DFT results

| Crystal | Space group | Case | Functional | Remark | Result | lab value |
|---|---|---|---|---|---|---|
| NaScAs2O7 | C2 | no spin | DFT-r2SCAN | - | mass per unit volume 3.81 g cm⁻³; cohesive energy per atom 4.91 eV atom⁻¹ | - |
| La3B2N3 | P2/m, #10 | - | DFT-PBEsol | - | lowest optical phonon frequency at Γ 78 cm⁻¹; highest zone-centre vibrational wavenumber excluding the longitudinal-optical (LO) shift 1250 cm⁻¹; root mean square phonon frequency ω_rms 517 cm⁻¹ | - |
| SiPCl | R3m, #160 | - | r2SCAN+rVV10 | - | electron effective mass m* 0.33 m0 | - |
| gamma-In2S3 | P-3m1 | - | r2SCAN+rVV10 | without LO-TO splitting | top zone-centre optical mode 299 cm⁻¹ | In2S3 (beta, I41/amd): highest zone-centre phonon 368 cm⁻¹ (300 K, Raman) |
| RbF3 | R-3m, #166 | - | PBE0 | - | enthalpy of formation -1.32 eV atom⁻¹ | - |
| OsRuSi2 | Fm-3m, #225 | element: Ru | PBEsol, harmonic | - | minimum PBEsol ω_opt at Γ (< 0 if imaginary) 222 cm⁻¹; PBEsol wavenumber of the highest mode at q = 0 with no LO-TO correction 341 cm⁻¹; lowest phonon frequency at cell-doubling q-points (PBEsol, negative if imaginary) 106 cm⁻¹; GGA-PBEsol frequency of the leading phonon instability (negative, 0 if absent) 0 cm⁻¹; upper edge of the PBEsol phonon spectrum 502 cm⁻¹; mean vibrational frequency calculated with the PBEsol functional 243 cm⁻¹ | - |
| LiMg2In | P4/mmm | - | DFT-r2SCAN | - | average volume per atom 21.1 Å^3/atom | - |
| Ti2Te3 | R3m, #160 | - | r2SCAN+D4 | the magnetic order is undecided | maximum local magnetic moment 0.90 μB; magnetic polarization J 0.18 T; magnitude of the spin polarisation of the Fermi-level density of states 81 %; lowest energy among non-FM spin configurations, referenced to FM 2.2 meV per magnetic atom | - |
| Ti2NH | P21/m, #11 | - | DFT-PBEsol | - | enthalpy of formation -1.30 eV atom⁻¹ | - |
| IrPtBa2N2 | P42/mnm, #136 | - | DFT-r2SCAN | - | enthalpy of formation -0.75 eV atom⁻¹ | - |
| TlAu3Si | Amm2, #38 | - | HSE06, intrinsic part, bands filled at 300 K | - | intrinsic spin Hall conductivity calculated with HSE06 8 ħ/e S/cm; HSE06 spin Hall conductivity with spin polarization parallel to the spin current 197 ħ/e S/cm | - |
| Fe2Ga2S5 | P-3m1 | - | r2SCAN+rVV10 | - | energy separation between the highest and second-highest valence bands at the VBM k-point 0.25 eV; minimum energy separation to the next conduction band for states near the CBM 0.00 eV; minimum splitting between the top two valence bands near the VBM 0.12 eV | - |